DFT results

[LDA] SnGeBi4Se8 in C2/m: formation energy = -0.31 eV atom⁻¹
[LDA] Fe2MgO6Sr3 in P4/mmm: formation energy = -2.42 eV atom⁻¹
[r²SCAN] NbSi4TaV2 in Pmmm (remark: doubtful: it includes the strain energy of another functional's geometry): formation energy = -0.27 eV atom⁻¹
[GGA-PBEsol] GeSc2Se2Te2 in I-4m2: formation energy = -0.99 eV atom⁻¹
[LDA] WReS2Se2 in P3m1 (remark: doubtful: it includes the strain energy of another functional's geometry): formation energy = -0.53 eV atom⁻¹
[PET-OMat-S+D3(BJ) (machine-learned potential)] As3Ga4P in P-43m: formation energy = -0.31 eV atom⁻¹
[PET-MAD-S 1.6 (machine-learned potential)] In2Ga3AlSb6 in Pmm2: formation energy = -0.23 eV atom⁻¹
[GGA-PBEsol] YGeSbTe4 in I-4m2: formation energy = -0.46 eV atom⁻¹
[LDA] MgZn2O3 in Cm, Cm order with 44% unlike pairs: formation energy = -2.11 eV atom⁻¹
[GGA-PBE] Pb6SnTe7 in R-3 (remark: doubtful: it includes the strain energy of another functional's geometry): formation energy = -0.38 eV atom⁻¹
[GGA-PBE] SiSn in P2/c: formation energy = 0.29 eV atom⁻¹
[PET-OMat-S+D3(BJ) (machine-learned potential)] In2Ga2P3Sb in Cmm2, Imm2 order: formation energy = -0.17 eV atom⁻¹
[GGA-PBE] BiNaO2 in R-3m: formation energy = -1.28 eV atom⁻¹
[PET-MAD-S 1.6 (machine-learned potential)] TiNbAl6 in C2/m: formation energy = -0.46 eV atom⁻¹
[GGA-PBEsol] AsCu3 in Pm-3m: formation energy = 0.03 eV atom⁻¹ [experiment: AsCu3 (phase not stated): formation enthalpy -2.8 kcal/mol (298 K)]
[rev-vdW-DF2] GaNaTe2 in R3m: formation energy = -0.29 eV atom⁻¹
[GGA-PBEsol] SeTe3W2 in P3m1 (remark: doubtful: it includes the strain energy of another functional's geometry): formation energy = -0.20 eV atom⁻¹
[GGA-PBEsol] ClFHTl in Ima2: formation energy = -1.28 eV atom⁻¹
[PET-OMat-S (machine-learned potential)] B8MnMoZr2 in Pmmm: formation energy = -0.61 eV atom⁻¹
[GGA-PBE] LaYFe2O6 in P4/mmm: formation energy = -2.28 eV atom⁻¹
[revTPSS] Hg5STe4 in I4/mmm (remark: doubtful: it includes the strain energy of another functional's geometry): formation energy = 0.01 eV atom⁻¹
[PBEsol+D3] Au2CdS4Sn in I-42m: formation energy = -0.25 eV atom⁻¹
[PET-OMat-S (machine-learned potential)] In4PSb3 in P-43m: formation energy = -0.11 eV atom⁻¹
[GGA-PBEsol] AgBiSSe in P21/m: formation energy = -0.26 eV atom⁻¹
[SevenNet-0 (machine-learned potential)] Ag2I3Rb in Cmcm: formation energy = -0.80 eV atom⁻¹
[r²SCAN] AgBi3Na2S6 in C2/m (remark: doubtful: it includes the strain energy of another functional's geometry): formation energy = -0.70 eV atom⁻¹
[LDA] CdGeIn2O6 in P-6m2 (remark: doubtful: it includes the strain energy of another functional's geometry): formation energy = -1.58 eV atom⁻¹
[rev-vdW-DF2] Li2Mn3F8 in R-3m: formation energy = -2.50 eV atom⁻¹
[GGA-PBE] CaO2Zn in P3m1: formation energy = -2.15 eV atom⁻¹
[revPBE] C2Cr3Mn3Zn2 in P4mm (remark: doubtful: it includes the strain energy of another functional's geometry): formation energy = 0.00 eV atom⁻¹
[GGA-PBE] LuS in P63/mmc: formation energy = -1.81 eV atom⁻¹ [experiment: LuS (Fm-3m): formation enthalpy -416.6 kJ/mol (powder, 298 K, Knudsen effusion mass spectrometry with Gibbs-Duhem integration)]
[PBE+U] B2GdIr2 in Fddd: formation energy = -0.72 eV atom⁻¹